ScSiGeNbO8 [I-4m2] by SevenNet-l3i5 (machine-learned potential) (remark: without LO-TO splitting) -> highest phonon wavenumber at q = 0 (without LO–TO splitting) 967 cm⁻¹
In2NAs [R3m] by PET-MAD-S 1.6 (machine-learned potential) (remark: without LO-TO splitting) -> highest phonon wavenumber at q = 0 (without LO–TO splitting) 501 cm⁻¹
ZrSiC2 [R3m] by PET-OMat-S (machine-learned potential) (remark: without LO-TO splitting) -> highest phonon wavenumber at q = 0 (without LO–TO splitting) 750 cm⁻¹
In2GaSb3 [Cm] by GGA-PBE (remark: without LO-TO splitting) -> highest phonon wavenumber at q = 0 (without LO–TO splitting) 194 cm⁻¹
β-Sn3N4 [P63/m] by PET-OMAD-S (machine-learned potential) (remark: without LO-TO splitting) -> highest phonon wavenumber at q = 0 (without LO–TO splitting) 755 cm⁻¹
Ba2CaMoO6 [Fm-3m], +3% biaxial strain in the (001) plane by GGA-PBE (remark: without LO-TO splitting) -> highest phonon wavenumber at q = 0 (without LO–TO splitting) 754 cm⁻¹; vs experiment: unstrained Ba2CaMoO6 (Fm-3m): highest zone-centre phonon 802 cm⁻¹ (powder, Raman)
CuGaOS [P3m1] by MACE-MPA-0 (machine-learned potential) (remark: without LO-TO splitting) -> highest phonon wavenumber at q = 0 (without LO–TO splitting) 376 cm⁻¹
Fe3CoPt2 [P3m1] by EAM (force field) (remark: without LO-TO splitting) -> highest phonon wavenumber at q = 0 (without LO–TO splitting) 291 cm⁻¹